Calculated properties

HLaS (#187) was studied in r²SCAN, where its Debye temperature (elastic) equals 401.1 K.

niobium boride (NbB₂) (#191) (on the lattice of WB2) was studied in r²SCAN, where its Debye temperature (elastic) equals 898.5 K. When unstrained NbB2 (P6/mmm) is measured, the Debye temperature is 846 K (polycrystal, calorimetric, low-temperature specific heat).

barium lead telluride (BaPb₂Te₃) (#164) was studied in DFT-LDA, where its Debye temperature (elastic) equals 179.7 K.

lithium chromium hydride (Li₃CrH₆) (#12) was studied in GGA-PBEsol, where its Debye temperature (elastic) equals 682.1 K.